How well do first-principles methods describe K3Cu8Se6 (C2/m)?

Volume. Calculations give 20.94 Å³/atom with PBE and 20.25 Å³/atom with r²SCAN. Experiment gives 20.26 Å³/atom (150 K, diffraction) and 20.60 Å³/atom (293 K, diffraction).